r²SCAN predicts that Y3Pd3Ag2 in P6_3/mcm has an atomic volume of 21.5 Å³/atom.
PBEsol predicts that KFeCl4 in P2_1/c has an atomic volume of 29.0 Å³/atom. When KFeCl4 (P21) is measured, the volume is 29.37 Å³/atom (293 K, diffraction).
r²SCAN predicts that Ba2MgP2 in Cmc2_1 has an atomic volume of 30.6 Å³/atom.
r²SCAN predicts that Sr2Ni4SiGe in P2_1/m has an atomic volume of 18.7 Å³/atom.
PBEsol gives In3Ga5Al2As2Sb8 in Pm an atomic volume of 29.2 Å³/atom.
r²SCAN predicts that BaVAsO6 in P312 has an atomic volume of 13.7 Å³/atom.
PBEsol predicts that Zn4STeSe2 in Pm has an atomic volume of 22.9 Å³/atom.
r²SCAN predicts that Ti2NbCo3 in Imma has an atomic volume of 13.1 Å³/atom.